Computed values

Within PBEsol, HfNb3WC5 [R3m] is found to have a density of states within about 0.2 eV of the Fermi energy of 0.306 states/eV per atom.

V2CSi [R-3m] (+2.25% biaxial strain in the (0001) plane) was studied in PBEsol (remark: doubtful: the average over energy may be far from the value at the Fermi level itself, and can even change the other way), where its density of states within about 0.2 eV of the Fermi energy equals 1.017 states/eV per atom.

BaSb2 [P21/m] was studied in SCAN (remark: doubtful), where its density of states within about 0.2 eV of the Fermi energy equals 0.104 states/eV per atom.

Si2GeC [P-4m2] (under uniaxial strain of +0.8% in the [110] direction) was studied in LDA, where its density of states within about 0.2 eV of the Fermi energy equals 0.209 states/eV per atom, its average electron speed at the Fermi level equals 5.084 10⁵ m/s, its total energy per atom referenced to zero strain equals 0.394 meV per atom and its longitudinal stress in uniaxial tension (+) or compression (−) equals 1.167 GPa.

Within SCAN, NiSbTe4 [P2/m] (+1.6% biaxial strain in the (010) plane) is found to have a density of states within about 0.2 eV of the Fermi energy of 0.564 states/eV per atom.

FePt2Ni [P4/mmm] was studied in PBE, where its density of states within about 0.2 eV of the Fermi energy equals 0.812 states/eV per atom, its average electron speed at the Fermi level equals 3.601 10⁵ m/s, its spin polarization ratio near the Fermi energy equals -54.46 % and its maximum atom-resolved spin moment equals 3.144 Bohr magnetons.

Within PBE, GaBNSb [P3m1] ([11-20], [1-100] shear strain component = +1.8%) is found to have a density of states within about 0.2 eV of the Fermi energy of 0.132 states/eV per atom.

V2TaMoC4 [C2/m] was studied in revPBE, where its density of states within about 0.2 eV of the Fermi energy equals 0.455 states/eV per atom.

IrPtSi2 [P2_1/m] (-1.2% (001) biaxial strain) was studied in PBE, where its density of states within about 0.2 eV of the Fermi energy equals 0.133 states/eV per atom, its total energy per atom referenced to zero strain equals 4.958 meV per atom and its mean in-plane normal stress in the tension-positive convention equals -4.478 GPa.

In3AlN2Sb2 [Pmm2] (-2.4% uniaxial strain along [010]) was studied in PBEsol, where its density of states within about 0.2 eV of the Fermi energy equals 0.381 states/eV per atom, its total energy per atom referenced to zero strain equals 2.592 meV per atom and its longitudinal stress in uniaxial tension (+) or compression (−) equals -1.393 GPa.

In the lab, Ni3Fe (Pm-3m) shows an ordered moment of 2.75 μB (for Fe, neutron diffraction). Within PBE, Ni3Fe [R-3m] is found to have a density of states within about 0.2 eV of the Fermi energy of 1.179 states/eV per atom, an average electron speed at the Fermi level of 2.757 10⁵ m/s, a spin polarization ratio near the Fermi energy of -66.79 % and a maximum atom-resolved spin moment of 2.466 Bohr magnetons.

TiAl2 [Cmmm] (-0.75% biaxial strain in the (001) plane) was studied in PBE, where its density of states within about 0.2 eV of the Fermi energy equals 0.421 states/eV per atom, its total energy per atom referenced to zero strain equals 1.227 meV per atom and its mean in-plane normal stress in the tension-positive convention equals -1.675 GPa.

SnGe [Pmma] (at 6 GPa) was studied in PBE (remark: doubtful), where its density of states within about 0.2 eV of the Fermi energy equals 0.061 states/eV per atom.

Within PBEsol, Sb [Im-3m] is found to have a density of states within about 0.2 eV of the Fermi energy of 0.604 states/eV per atom and an average electron speed at the Fermi level of 14.54 10⁵ m/s.

Within r²SCAN, ε-FeSi-type NiSi (+2% (001) biaxial strain) is found to have a density of states within about 0.2 eV of the Fermi energy of 0.306 states/eV per atom.

B2 RuAl was studied in PBE, where its density of states within about 0.2 eV of the Fermi energy equals 0.808 states/eV per atom and its average electron speed at the Fermi level equals 5.500 10⁵ m/s.

AlBP2 [P-3m1] was studied in r²SCAN+D4, where its density of states within about 0.2 eV of the Fermi energy equals 0.286 states/eV per atom.

Within PBEsol, W3Mo2N5 [Cm] is found to have a density of states within about 0.2 eV of the Fermi energy of 0.504 states/eV per atom.

fluorite-type Al2Cu was studied in PBE, where its density of states within about 0.2 eV of the Fermi energy equals 0.285 states/eV per atom and its average electron speed at the Fermi level equals 11.41 10⁵ m/s.

Within PBEsol, LaFeSi [P4/nmm] (under 15 GPa pressure) is found to have a density of states within about 0.2 eV of the Fermi energy of 0.796 states/eV per atom.

PdNiCu2Sn4 [P-3m1] (lattice fixed to that of PdNiAu2Sn4) was studied in PBEsol, where its density of states within about 0.2 eV of the Fermi energy equals 0.417 states/eV per atom.

Within r²SCAN, WMoN2 [P3m1] is found to have a density of states within about 0.2 eV of the Fermi energy of 0.310 states/eV per atom.

Within r²SCAN, Ti6GaBSb [P-6] (under 8 GPa pressure) is found to have a density of states within about 0.2 eV of the Fermi energy of 0.562 states/eV per atom.

Experimentally, MnAl (τ, P4/mmm) has an ordered moment of 1.94 μB (for Mn). Within PBE, MnAl [Pm-3m] is found to have a density of states within about 0.2 eV of the Fermi energy of 0.978 states/eV per atom, an average electron speed at the Fermi level of 2.833 10⁵ m/s, a spin polarization ratio near the Fermi energy of -83.39 % and a maximum atom-resolved spin moment of 1.811 Bohr magnetons.

Co3Fe [P-3m1] was studied in r²SCAN, where its density of states within about 0.2 eV of the Fermi energy equals 0.927 states/eV per atom, its average electron speed at the Fermi level equals 3.086 10⁵ m/s, its spin polarization ratio near the Fermi energy equals -72.10 % and its maximum atom-resolved spin moment equals 2.747 Bohr magnetons.

Within PBE, In3AlSbN3 [Pmm2] is found to have a density of states within about 0.2 eV of the Fermi energy of 0.140 states/eV per atom.

Within LDA, Pb4C3Ge [P-43m] is found to have a density of states within about 0.2 eV of the Fermi energy of 0.162 states/eV per atom, a Voigt–Reuss–Hill shear modulus of 36.46 GPa, a Young's modulus (Voigt–Reuss–Hill average) of 94.67 GPa, a second-order elastic constant C11 of 113.1 GPa, a second-order elastic constant C12 of 60.76 GPa and a second-order elastic constant C44 of 45.54 GPa.

In experiments on unstrained Mn3Ge (hexagonal, breathing kagome, P63/mmc), the ordered moment is 2.2 μB (for Mn, 10 K, polarized neutron diffraction). Mn3Ge [Pm-3m] (lattice fixed to that of Ni3Ge) was studied in RPBE, where its density of states within about 0.2 eV of the Fermi energy equals 1.083 states/eV per atom, its spin polarization ratio near the Fermi energy equals 58.59 % and its maximum atom-resolved spin moment equals 1.694 Bohr magnetons.

Fe2CoPd [Pmmm] was studied in PBEsol, where its density of states within about 0.2 eV of the Fermi energy equals 1.017 states/eV per atom, its average electron speed at the Fermi level equals 2.884 10⁵ m/s, its spin polarization ratio near the Fermi energy equals -69.56 % and its maximum atom-resolved spin moment equals 2.738 Bohr magnetons.

AgCu2Sn [P-6m2] was studied in r²SCAN, where its density of states within about 0.2 eV of the Fermi energy equals 0.396 states/eV per atom and its average electron speed at the Fermi level equals 9.882 10⁵ m/s.

Within PW91, Sn4GePb3 [Pm] is found to have a density of states within about 0.2 eV of the Fermi energy of 0.212 states/eV per atom.

CoAg [R-3m] was studied in optB88-vdW, where its density of states within about 0.2 eV of the Fermi energy equals 1.122 states/eV per atom, its average electron speed at the Fermi level equals 3.220 10⁵ m/s, its spin polarization ratio near the Fermi energy equals -73.60 % and its maximum atom-resolved spin moment equals 1.733 Bohr magnetons.